Calculations on V5Mn2Zn3 (P4/nmm) with r2SCAN yield a density of 6.73 g/cm³, an energy above competing phases of 93 meV/atom, a cohesive energy of 3.47 eV/atom and a states at Fermi level of 0.65 per eV per atom. Calculations on Zn3MnVN4 (Cm) with r2SCAN yield a volume of 12 Å³/atom. With r2SCAN+rVV10, we obtain for Mg2Be2ON2 (R-3m) a computed band gap of 4.8 eV. With r2SCAN+U, we obtain for La4Cu4O9 (Pmm2) a volume of 17 Å³/atom. Calculations on AgAsSe3 (P2_1/c) with r2SCAN+rVV10 yield a formation energy of -0.1 eV/atom. With r2SCAN+rVV10, we obtain for Ni4Pd (R-3m) a lowest optical vibration at Γ of 73 cm⁻¹ and a highest vibration at Γ, without the longitudinal shift of 294 cm⁻¹. With r2SCAN, we obtain for Co2PdPtGe2 (P2_1/m) a volume of 13 Å³/atom. Calculations on CoO (cobalt(II) oxide) (C2/m) (transition: Curie) with r2SCAN+U linear response yield a mean-field Curie temperature by linear response of 326 K and a magnon bandwidth by linear response of 77 meV. Calculations on La2PdIrO6 (P-1) with r2SCAN yield a magnetic moment of 0.0 μB/atom. Calculations on MgFe3O4 (P2/m) with r2SCAN+U yield a density of 5.30 g/cm³ and an energy above competing phases of 33 meV/atom. Calculations on Sc2(SeO3)3 (P63/m) with r2SCAN+rVV10 yield a volume of 15 Å³/atom. In the lab, Sc2(SeO3)3 (P63/m) shows a volume of 15.68 Å³/atom (diffraction). Calculations on NiCoMnMo4B7N7SeS7Cl6 (P3) with HSE06 yield a computed band gap of 1.2 eV. Calculations on Fe4Ge3O12 (P1) with r2SCAN+U, by a search for non-collinear orders yield a net moment with spins free to turn of 0.00 μB per formula unit. With r2SCAN, we obtain for SmCoSi2 (1 5 0) (Cmcm) (non-spin-polarized) a work function of 3.9 eV. Calculations on Ca3N2 (R32) with r2SCAN yield a shear modulus of 28 GPa and a Young's modulus of 75 GPa. With r2SCAN, we obtain for Hf6GaPb (Fm-3m) a density of 13.31 g/cm³, a cohesive energy of 5.62 eV/atom and a states at Fermi level of 0.67 per eV per atom. With r2SCAN, we obtain for Co3RhBi4 (P-3m1) a volume of 20 Å³/atom. With r2SCAN, we obtain for YThCo2Sn2 (P4/nmm) a shear modulus of 41 GPa and a Young's modulus of 105 GPa. Calculations on Ga5Ge3 (C2/m) (no spin) with r2SCAN yield a volume of 21 Å³/atom. With r2SCAN, we obtain for the (0001) surface of BaHg2(AsO4)2 (R-3) a surface energy of 0.3 J/m2. With r2SCAN+U+rVV10, we obtain for Cu2NbO4F (P21/c) a magnetic moment of 0.0 μB/atom. Calculations on Ti2Co3CuGa2 (P4_2/mcm) with r2SCAN yield an energy above competing phases of 18 meV/atom. With r2SCAN+U+rVV10, we obtain for SnVF4 (P2_1/c) (remark: the magnetic order is undecided) a magnetic moment of 0.3 μB/atom. Calculations on Cu5MnGa6O13 (P-6m2) with r2SCAN+U yield a largest atomic moment of 2.80 μB, a magnetisation of 0.00 T, a size of the spin polarisation at Fermi level of 0.00 % and a lead of parallel spins over the best other order of -205 meV per magnetic atom. With r2SCAN+U, we obtain for NiGaO3 (R3m) a formation energy of -1.4 eV/atom. Calculations on Fe7Co3Al10 (2 1 2) (P2/m) with r2SCAN yield a surface energy of 2.1 J/m2. Calculations on MgZrIrAl (F-43m) with HSE06 yield a computed least direct gap of 1.98 eV and a computed band gap with spin-orbit coupling of 1.45 eV. With r2SCAN, we obtain for V2Sn (I4/mmm) a shear modulus of 86 GPa and a Young's modulus of 207 GPa. Calculations on the (01-12) surface of MnCN2 (manganese carbodiimide) (R-3m) with r2SCAN yield an ionization potential of 4.4 eV. With r2SCAN, we obtain for La3Ru2In3 (2 0 -1) (C2/m) (remark: perhaps lowered by a distortion) a surface energy of 0.9 J/m2. With r2SCAN+rVV10, we obtain for Ni2Co3V3B9N9Cl16 (P3m1) (remark: the magnetic order is undecided) a magnetic moment of 0.1 μB/atom. Calculations on CuN3 (I41/amd) with r2SCAN+rVV10 yield a formation energy of 0.6 eV/atom. Measurements on CuN3 (I41/amd) find a formation enthalpy of 281 kJ/mol, or 0.728 eV per atom.